DFT results

## Ti4Zn2In3 (C2/m)
DFT (r2SCAN) results
V/N: 18.1 A^3/atom

## sodium strontium technetium hydride NaSr<sub>2</sub>TcH<sub>6</sub> (Fm-3m)
DFT (r2SCAN) results
V/N: 12.0 A^3/atom

## francium thallium sulfide FrTlS<sub>4</sub> (P1)
r2SCAN+rVV10 results
V/N: 30.6 A^3/atom

## lanthanum scandium platinum silicide LaScPt<sub>2</sub>Si<sub>2</sub> (P-3m1)
DFT (r2SCAN) results
V/N: 19.2 A^3/atom

## NiIrPt (P4mm)
DFT (r2SCAN) results
V/N: 13.5 A^3/atom

## Sr<sub>3</sub>TaP<sub>3</sub>O (Pnma)
r2SCAN+rVV10 results
V/N: 26.1 A^3/atom

## C14H8N2S2 (P21/c)
r2SCAN+rVV10 results
V/N: 10.7 A^3/atom

## Cs2BiInBr6 (P21/c)
r2SCAN+rVV10 results
V/N: 39.2 A^3/atom

## KSbIF<sub>3</sub> (P-1)
DFT (r2SCAN) results
V/N: 22.8 A^3/atom

## magnesium aluminum fluoride MgAlF<sub>5</sub> (P2<sub>1</sub>2<sub>1</sub>2<sub>1</sub>)
DFT (r2SCAN) results
V/N: 10.6 A^3/atom

## NaMn(SO4)2 (P-1)
r2SCAN+U results
V/N: 12.2 A^3/atom

## Sc4ZrSb5 (Immm)
r2SCAN+rVV10 results
V/N: 25.0 A^3/atom

## ordered Ba<sub>0.75</sub>Ca<sub>0.25</sub> (Immm)
DFT (r2SCAN) results
V/N: 60.1 A^3/atom

## Ba<sub>8</sub>P<sub>3</sub>NCl<sub>4</sub> (R-3m)
r2SCAN+rVV10 results
V/N: 33.1 A^3/atom

## KSrFeAmO<sub>6</sub> (F-43m)
r2SCAN+U results
V/N: 13.3 A^3/atom

## CeIn3Br6 (P21/c)
r2SCAN+U results
V/N: 37.0 A^3/atom

## yttrium molybdenum oxide Y<sub>2</sub>Mo<sub>3</sub>O<sub>12</sub> (Pba2)
DFT (r2SCAN) results
V/N: 16.6 A^3/atom
expt.: volume 16.54 Å³/atom (293 K, diffraction)

## ordered Rb<sub>0.5</sub>K<sub>0.5</sub>MgH<sub>3</sub> (P4/mmm)
DFT (r2SCAN) results
V/N: 13.2 A^3/atom

## intermetallic Ca<sub>3</sub>Rh<sub>2</sub>Cu (P4/mmm)
DFT (r2SCAN) results
V/N: 20.4 A^3/atom

## intermetallic Sc<sub>2</sub>NiRu (P4/mmm)
DFT (r2SCAN) results
V/N: 15.9 A^3/atom

## Sc4Mg5Hf (P4/mmm)
DFT (r2SCAN) results
V/N: 22.8 A^3/atom

## intermetallic Cu<sub>5</sub>Ag<sub>4</sub> (I4/mmm)
DFT (r2SCAN) results
V/N: 14.1 A^3/atom

## SrCu2Zn2 (I4/mmm)
DFT (r2SCAN) results
V/N: 18.6 A^3/atom

## calcium cadmium fluoride Ca<sub>4</sub>CdF<sub>10</sub> (R-3m)
DFT (r2SCAN) results
V/N: 13.3 A^3/atom